GGA-PBE run on CoTi2P2Cl2 (Cm) finished: formation enthalpy = -0.87 eV atom⁻¹
SevenNet-l3i5 (machine-learned potential) run on CaPbZr2O6 (P4mm, No. 99) finished: formation enthalpy = -2.78 eV atom⁻¹
r²SCAN run on AgSn3 (Cmmm, No. 65) finished: formation enthalpy = 0.24 eV atom⁻¹
GGA-PBEsol run on ordered Zr0.2Ti0.8N (R-3m, No. 166) finished: formation enthalpy = -1.90 eV atom⁻¹
PET-OMat-S (machine-learned potential) run on Sn6Ge5Si (Cm, No. 8) finished: formation enthalpy = 0.07 eV atom⁻¹
GGA-PBEsol run on MoNiCu (P3m1) (remark: doubtful: it includes the strain energy of another functional's geometry) finished: formation enthalpy = 0.21 eV atom⁻¹
GGA-PBE run on AgRu3Si2 (P6/mmm, No. 191) (remark: doubtful: it includes the strain energy of another functional's geometry) finished: formation enthalpy = 0.13 eV atom⁻¹
r²SCAN run on TaWMo2Se8 (Pmm2, No. 25) (remark: doubtful: it includes the strain energy of another functional's geometry) finished: formation enthalpy = -0.74 eV atom⁻¹
GGA-PBEsol run on KRbInNaCl6 (F-43m, No. 216) finished: formation enthalpy = -1.65 eV atom⁻¹
DFT-LDA run on Mn6PtNiN2 (P4/mmm, No. 123) finished: formation enthalpy = -0.36 eV atom⁻¹
r²SCAN run on ordered Sc0.5In0.375Ga0.125N (Pm, No. 6) finished: formation enthalpy = -1.07 eV atom⁻¹
GGA-PBEsol run on PtAg4 (Im-3m, No. 229) finished: formation enthalpy = 0.52 eV atom⁻¹
GGA-PBEsol run on LiLaSb2O7 (I-4m2) finished: formation enthalpy = -1.94 eV atom⁻¹
MACE-MPA-0 (machine-learned potential) run on rhombohedral KNbO3 (R3m), started as Cc finished: formation enthalpy = -2.60 eV atom⁻¹; vs observed: KNbO3 (orthorhombic perovskite, Amm2): formation enthalpy -1336 kJ/mol (powder, 298 K, oxide melt solution calorimetry with thermochemical cycle)
SevenNet-0 (machine-learned potential) run on InGaZnO4 (Imma) finished: formation enthalpy = -1.65 eV atom⁻¹
BLYP run on IrPdNi2Si4 (Pm, No. 6) finished: formation enthalpy = -0.39 eV atom⁻¹
LAK run on Sr4AuInN2 (Amm2, No. 38) (remark: doubtful: it includes the strain energy of another functional's geometry) finished: formation enthalpy = -0.65 eV atom⁻¹
PET-MAD-S 1.6 (machine-learned potential) run on SbGaPAs (R3m) finished: formation enthalpy = -0.06 eV atom⁻¹
DFT-LDA run on M-YTaO4 (remark: doubtful: it includes the strain energy of another functional's geometry) finished: formation enthalpy = -3.65 eV atom⁻¹; vs observed: formation enthalpy -2067 kJ/mol (powder, 298 K, oxide melt solution calorimetry)
PET-MAD-S 1.6 (machine-learned potential) run on AgAlSe2 (Pm, No. 6) finished: formation enthalpy = -0.30 eV atom⁻¹
PBE+U run on Cr2Al4O9 (Pbam, No. 55) finished: formation enthalpy = -2.88 eV atom⁻¹
GGA-PBE run on Al3N2As (P3m1, No. 156) finished: formation enthalpy = -0.71 eV atom⁻¹
PBE+U run on TlPbCr2F9 (C2/c, No. 15) finished: formation enthalpy = -2.81 eV atom⁻¹
GGA-PBEsol run on GaB5P6 (Cm, No. 8) (remark: doubtful: it includes the strain energy of another functional's geometry) finished: formation enthalpy = -0.30 eV atom⁻¹